Calculated properties

Crystal; Symmetry; System; Functional; Remark; Result; measured
MgZnO2; P3m1; -; HSE06@PBE; -; theoretical direct gap Eg,dir 3.588 eV; MgZnO2 (alloy, P63mc): band gap = 4.5 eV (film)
Rb3NbO8; #121; -; GGA-PBE; -; "a-axis length 7.176 Å; cell length c 8.268 Å"; a = 7.061, c = 8.063 Å (single crystal, single-crystal X-ray diffraction)
CuAgGa2Se4; #82; Pd-on-Cu substitution, 1 in 4; B3LYP; -; "theoretical largest gap near EF 1.281 eV; theoretical highest occupied to lowest unoccupied eigenvalue gap 1.281 eV; net spin magnetic moment per cell 1 μ_B; largest atomic spin magnetic moment 0.579 μ_B"; -
Pb3SnO4; #6; atomically thin sheet, 1 layer; PBE+D3(BJ); -; "average nearest-neighbor distance ⟨dNN⟩ 2.200 Å; geometric thickness (center to center of the outermost atoms) 2.775 Å; a-axis length 4.681 Å; b-axis lattice constant 5.607 Å"; -
ordered Hf0.75Zr0.25Se2; #12; atomically thin sheet, 1 layer; r2SCAN+D3(BJ); -; heat of formation -1.48 eV per atom; -
YPO4; -; (100)-oriented slab, about 10 Å thick, with S for the outermost O; PBE0@PBE; -; theoretical Eg 4.80 eV; -
CsH2PO4; P21/m; neutral O interstitial, 32-atom cell; GGA-PBEsol; doubtful: the cell's symmetry or starting geometry may have kept it from a lower structure; largest atomic spin magnetic moment 1.406 μ_B; -
HgSe; -; (110)-oriented slab, about 9 Å thick, with S for the outermost Se; HSE06 hybrid DFT; -; theoretical direct gap Eg,dir 1.298 eV; -
AlB2N3; Cmc21; -; DFT-LDA; doubtful: it includes the strain energy of another functional's geometry; excess enthalpy over a mechanical mixture of P63mc AlN and P63mc BN 148.6 meV per atom; -
ordered Al1.5Ga0.5O3; #146; -; PBEsol0; -; "theoretical largest gap near EF 7.516 eV; theoretical highest occupied to lowest unoccupied eigenvalue gap 7.516 eV"; Al1.5Ga0.5O3 (alloy, R-3c): band gap = 7.88 eV (film, XPS energy-loss onset)
WMoGe2Si2; #8; -; PET-OMat-S (machine-learned potential); -; "G_Hill 137.4 GPa; Hill Young's modulus EH 328.7 GPa"; -
Li; #225; -; GGA-PBEsol; -; "a-axis length 4.308 Å; theoretical density 0.577 g cm⁻³; average nearest-neighbor distance ⟨dNN⟩ 3.046 Å; mean bond length at the Li site for 12-fold coordination 3.046 Å"; a = 4.388 Å (γ, fcc, cold-worked, below -201 C), density = 0.5445 g/cm³ (ccp, 78 K)
Sb2Se3; -; Ge-on-Sb substitution (6-fold site) in a sheet, 6.25% Ge; PW91; -; conduction band minimum below the vacuum level 5.04 eV; -
WC-type WN(11-20); -; 5.7 Å film; GGA-PBEsol; -; work function Φ 4.62 eV; WN (phase not stated): work function = 5 eV
HfSiO4; Cmmm; (010) surface, 6.6 Å film; GGA-PBEsol; doubtful: it includes the strain energy of another functional's geometry; surface energy 1.12 J/m²; -
CoNiSi4; #123; -; SCAN; -; average DOS within approximately ±0.4 eV of the Fermi level 0.181 states/eV per atom; -